1. tetragonal SnGeS2 in P4/mmm: GGA-PBEsol unit cell dimension a 3.931 Å, unit-cell edge length c 5.558 Å, volumetric mass density 4.940 g/cm3, average nearest-neighbour interatomic distance 2.779 Å
2. Cs2MnSnTe4 in Fddd, +3.6% uniaxial strain along [010]: GGA-PBE unit cell dimension a 6.768 Å, b-axis length 16.41 Å, unit-cell edge length c 25.91 Å, volumetric mass density 4.384 g/cm3, average nearest-neighbour interatomic distance 3.076 Å, shortest center-to-vertex distance in the Cs coordination polyhedron 3.976 Å [lab value: Cs2MnSnTe4 (Fddd): a = 6.819, b = 15.063, c = 25.967 Å (diffraction, on the paper's own axes)]
3. BiSb3S3Te3, free-standing 2D crystal: GGA-PBE unit cell dimension a 4.143 Å, b-axis length 7.172 Å, average nearest-neighbour interatomic distance 2.853 Å, separation of the outermost nuclei along the surface normal 7.181 Å, shortest center-to-vertex distance in the Bi coordination polyhedron 2.843 Å, longest Bi–neighbour distance in the first coordination sphere 3.147 Å
4. rhombohedral Sc2InAlO6 in R3: r²SCAN unit cell dimension a 5.236 Å, unit-cell edge length c 14.00 Å, volumetric mass density 4.911 g/cm3, average nearest-neighbour interatomic distance 1.979 Å, shortest center-to-vertex distance in the O coordination polyhedron 1.907 Å, longest O–neighbour distance in the first coordination sphere 2.284 Å